NiCuS4 in C2/c, no. 15, nanosheet, 1L
functional: HISS
remark: doubtful: the k-points may have missed a band edge, or a crossing of bands
electron affinity: 5.49 eV

La2NSeF in C2/m, no. 12, (110)-oriented surface, 11.4 Å thick
functional: r2SCAN+SOC
electron affinity: 2.35 eV

cubic antiperovskite Sr3NBi, germanium at the nitrogen position (GeN), 1/7 substitution
functional: BEEF-vdW
computed widest gap near the Fermi level: 0.329 eV
computed gap between filled and empty levels: 0.000 eV
experiment: Sr3NBi (Pm-3m): optical gap 0.89 eV (at an unstated temperature, by diffuse reflectance, on a powder)

Ba2SrGa in P4/mmm, no. 123, lanthanum at the barium position (LaBa), 1/16 substitution
functional: vdW-DF
remark: doubtful: it includes the strain energy of another functional's geometry
substitution energy: 0.23 eV

MgRh3B in Amm2, no. 38, neutral magnesium-site vacancy (VMg), calculated in a cell of 30 atoms
functional: PBEsol
density of states within about 0.4 eV of the Fermi level: 0.690 states/eV per atom

ScCuGe in P-62m
functional: AM05
density of states within about 0.4 eV of the Fermi level: 0.229 states/eV per atom

Fe in R-3m, (0001) surface, 19.3 Å film
functional: PBEsol
density of states within about 0.2 eV of the Fermi level: 1.319 states/eV per atom

TaNi4Al5 in P4/mmm, no. 123
functional: PET-OMat-S (machine-learned potential)
formation energy: -0.58 eV/atom

Ba3SrHf2Se8 in Pm
functional: MACE-MPA-0+D3(BJ) (machine-learned potential)
volume: 32.1 Å³/atom

MgRh2Si in Fm-3m, no. 225, (110)-oriented surface, 4.2 Å thick
functional: MACE-MPA-0 (machine-learned potential)
surface energy: 1.25 J/m2

tetragonal Zn3P2, molybdenum at the zinc position (MoZn) (site 3 of 3), 1/24 substitution
functional: HSE06
remark: doubtful: it includes the strain energy of another functional's geometry
substitution energy: 2.48 eV

Rh3In in Pmmn, no. 59, (001)-oriented surface, 9.5 Å thick
functional: optB88-vdW
remark: doubtful: it includes the strain energy of another functional's geometry
surface energy: 1.69 J/m2

Cs2ZnSnTe4 in I-42m, no. 121
functional: r2SCAN+D3(BJ)+SOC
electron effective mass: 0.42 m_e

BeCu2I4 in I-42m, no. 121, neutral beryllium-site vacancy (VBe), calculated in a cell of 35 atoms
functional: r2SCAN
remark: doubtful: the moment doesn't fit the electron count, so bands are partly filled on this k-mesh
net spin moment of the cell: 0.807 μB
largest spin moment on one atom: 0.045 μB

Y4Au3Zn in P4/mmm, (110) surface, 12.6 Å film
functional: HSE12s
density of states within about 0.2 eV of the Fermi level: 0.618 states/eV per atom

V5S4 in I4/m, no. 87
functional: rev-vdW-DF2
density of states within about 0.4 eV of the Fermi level: 0.640 states/eV per atom

ScZr2Co in Pnma, no. 62
functional: PBEsol
elastic Debye temperature: 282.7 K

BaRuPtO6 in P312, no. 149, (11-20)-oriented surface, 10.5 Å thick
functional: HSE06
magnetic moment: 0.11 μB/atom

Mg6TeSe5 in C2/m, no. 12
functional: PBEsol
remark: doubtful
electron effective mass: 0.27 m_e

BaSrIn2I6 in R3, no. 146
functional: PBEsol
elastic Debye temperature: 73.63 K

Pt6Te7I in Cm, no. 8, dopants close together
functional: PET-MAD-S 1.6 (machine-learned potential)
interaction energy of the pair (negative for attraction): 0.066 eV

CdSnZn2Te4 in I-4, no. 82
functional: LDA
hole mass (harmonic mean over directions): 0.478 m_e

Mg2Zn6S5Se3 in P3m1, no. 156, gallium at the zinc position (GaZn) (site 3 of 6), 1/18 substitution
functional: mBEEF
net spin moment of the cell: 0.999 μB
largest spin moment on one atom: 0.317 μB

CaAg2O4 in I41/a, no. 88, copper at the silver position (CuAg), 1/8 substitution
functional: SevenNet-0+D3(BJ) (machine-learned potential)
substitution energy: -1.03 eV

orthorhombic NiGe in Pnma, no. 62, (001)-oriented surface, 11.5 Å thick
functional: r2SCAN
density of states within about 0.2 eV of the Fermi level: 0.428 states/eV per atom

beta-Ge3N4 in P63/m, Mn substituting for Ge, 1 in 18
functional: r2SCAN
net spin moment of the cell: 3 μB
largest spin moment on one atom: 2.505 μB

Pd7Ag6 in R-3m, no. 166
functional: EAM (force field)
lowest optical phonon at the zone centre (negative if imaginary): 37.90 cm⁻¹

Ti2Ru3Ni2Al3 in C2/m, no. 12
functional: MACE-MPA-0 (machine-learned potential)
volume: 13.5 Å³/atom

Ba6Mg6As5PH6 in P31m, no. 157
functional: PBEsol
electron effective mass: 0.29 m_e

PdAuSb2 in P-3m1, (10-10) surface, 7.4 Å film
functional: HSE06
density of states within about 0.2 eV of the Fermi level: 0.374 states/eV per atom

Zr2Pt2Te2SSe5 in Pm, no. 6
functional: r2SCAN+rVV10
formation energy: -0.93 eV/atom

Ti4Fe4CoIr3In4 in P-43m, no. 215
functional: OFR2
remark: doubtful: it includes the strain energy of another functional's geometry
formation energy: -0.29 eV/atom